First-principles data

r2SCAN meta-GGA gives Ba₂SO in Pnnm a cell volume per atom of 27.4 Å3/atom. HISS predicts that a two-dimensional structure of Cu₂TeBr₆ in R3̄ (1-layer-thick film) has an electron effective mass m* of 0.54 m₀. HSE06 hybrid DFT gives the (100) surface of BaMnIrAs2 in I-4m2 (7.9 Å film) (remark: not the ground state) a mean density of states in a window of roughly ±0.2 eV centred on EF of 0.259 states/eV per atom and a maximum atom-resolved spin moment of 4.066 Bohr magnetons. HISS gives S substituting for O in Sc3InO in R-3m (1 in 7) a mean density of states in a window of roughly ±0.4 eV centred on EF of 0.602 states/eV per atom. SCAN predicts that the point defect Be(In) (11-fold site) in In₃Pt₂ in P3̄m1 (1 of 18 replaced) (remark: doubtful: it includes the strain energy of another functional's geometry) has a substitution energy E_sub of 0.69 eV. r2SCAN meta-GGA gives the point defect Pb(In) in SnInZr₂ in P4/mmm (1 of 8 replaced) a mean density of states in a window of roughly ±0.4 eV centred on EF of 0.503 states/eV per atom. r2SCAN meta-GGA predicts that ordered Ga₀.₆Al₀.₄As₀.₆P₀.₂Sb₀.₂ in C2 has a cell volume per atom of 23.5 Å3/atom. HSE06 hybrid DFT gives the (110) surface of Sc5ZrIn4 in P4/mmm (4.6 Å film) (remark: doubtful: it includes the strain energy of another functional's geometry) a surface energy per unit area of 1.11 J/m2. optPBE-vdW gives the point defect Ga(Si) in johannsenite (MnCaSi₂O₆) (1 of 8 replaced) (remark: not the ground state) a M_tot per cell of 19 Bohr magnetons and a maximum atom-resolved spin moment of 4.466 Bohr magnetons. r²SCAN+D3(BJ) predicts that CuAgSc₄ (110) in P4/mmm (4.6 Å thin film) has a mean density of states in a window of roughly ±0.2 eV centred on EF of 0.932 states/eV per atom and a maximum atom-resolved spin moment of 0.016 Bohr magnetons. EV93 predicts that the point defect Mn(Ti) in B2 RuTi (6.25% Mn-doped) has a mean density of states in a window of roughly ±0.4 eV centred on EF of 0.343 states/eV per atom, a spin polarisation of the electronic states near the Fermi level of 21.87 %, a M_tot per cell of 4.254 Bohr magnetons and a maximum atom-resolved spin moment of 3.655 Bohr magnetons. HSE06 hybrid DFT predicts that the point defect Hf(Pb) in rock-salt PbSe (12.5% Hf-doped) has a calculated max. energy gap near EF of 0.877 eV and a calculated gap between the highest occupied and lowest unoccupied levels of 0.000 eV. In the lab, undoped PbSe (Fm-3m) shows a band gap of 0.15 eV (12 K, laser emission). DFT-LDA predicts that the point defect Ta(Nb) in NbZrTe₄ in P3̄m1 (1 of 4 replaced) has a mean density of states in a window of roughly ±0.4 eV centred on EF of 0.524 states/eV per atom. HSE06 hybrid DFT predicts that MoWNb (001) in C2/m (9.0 Å thin film) (remark: doubtful: it includes the strain energy of another functional's geometry) has a surface energy per unit area of 3.34 J/m2. HSE06 hybrid DFT predicts that Zr₆B₂CS₃ (100) in C2/m (15.0 Å thin film) (remark: doubtful: it includes the strain energy of another functional's geometry) has a surface energy per unit area of 1.28 J/m2. HLE17 predicts that a two-dimensional structure of BiMgSrI in R3̄m (2 layers thick) has an electron affinity of 4.40 eV. HSE06 hybrid DFT predicts that the point defect Te(Si) in andalusite (Al₂SiO₅) (1 of 4 replaced) has a substitution energy E_sub of 8.40 eV. HSE06+D3(BJ) gives the neutral point defect S(Se) in SnNbS₂Se₂ in P3̄m1 (supercell size: 24 atoms) a mean density of states in a window of roughly ±0.4 eV centred on EF of 0.253 states/eV per atom. rVV10 gives a two-dimensional structure of VP₂S₆ in R3 (2 layers thick) a cleavage energy Ecl of 0.36 J/m2. MS1 gives the (10-10) surface of AgCrTe2 in R-3m (3.4 Å film) an E_vac − EF of 5.02 eV. DFT-LDA predicts that the (010) surface of Ba2BiNbO6 in C2/m (6.0 Å film) has an ionization potential of 5.31 eV. HSE06 hybrid DFT predicts that AuSrP (001) in P2₁3 (9.8 Å thin film) has an avg. NN distance rNN of 2.587 Å, a z_max − z_min of the slab's atomic positions of 9.252 Å and a shortest interatomic distance d_min of 2.330 Å. DFT-LDA predicts that NaNiO6I in P312 has a calculated max. energy gap near EF of 1.137 eV and a calculated gap between the highest occupied and lowest unoccupied levels of 1.137 eV. GGA-PBEsol gives the (010) surface of HfTiNiSi3 in Amm2 (3.7 Å film) a surface energy per unit area of 1.82 J/m2. HSE06 hybrid DFT gives ordered W₀.₆₂₅Mo₀.₃₇₅ in R32 a calculated band gap of 0.00 eV. HSE12s predicts that Rh₂Cr (010) in Cmcm (6.8 Å thin film) has a calculated band gap of 0.00 eV. DD-r²SCANH predicts that the neutral point defect v(P) (site 2 of 4) in Al₃Ga₃P₄As₂ in Cm (supercell size: 36 atoms) (remark: doubtful) has a M_tot per cell of 0.000 Bohr magnetons and a maximum atom-resolved spin moment of 0.000 Bohr magnetons. PET-MAD-S 1.6 (machine-learned potential) predicts that Cs2TiBr5I in I4mm has a modulus of rigidity (Hill average) of 4.96 GPa, a Young's modulus (Voigt–Reuss–Hill average) of 12.98 GPa, an elastic stiffness coefficient c11 of 19.62 GPa, an elastic stiffness coefficient c12 of 4.69 GPa, an elastic stiffness coefficient c13 of 9.63 GPa and an elastic stiffness coefficient c33 of 14.27 GPa. rSCAN gives spinel Ga₂ZnO₄ (remark: doubtful: it includes the strain energy of another functional's geometry) a heat of formation of -2.06 eV/atom. GGA-PBEsol gives ordered Mg₀.₂Cd₀.₂Hg₀.₆S in R3m a heat of formation of -0.53 eV/atom. v2-sregTM predicts that the point defect Mn(Ni) (site 1 of 4) in Ni₇Pt₃Fe₄ in P4/mmm (14.3% Mn-doped) has a mean density of states in a window of roughly ±0.4 eV centred on EF of 0.962 states/eV per atom, a spin polarisation of the electronic states near the Fermi level of -35.98 %, a M_tot per cell of 18.77 Bohr magnetons and a maximum atom-resolved spin moment of 3.043 Bohr magnetons. HISS gives ferroelectric orthorhombic HfO₂ a calculated minimum direct band gap of 7.267 eV. In experiments on HfO2 (monoclinic, P21/c), the smallest direct gap is 5.61 eV (powder, 300 K, diffuse reflectance).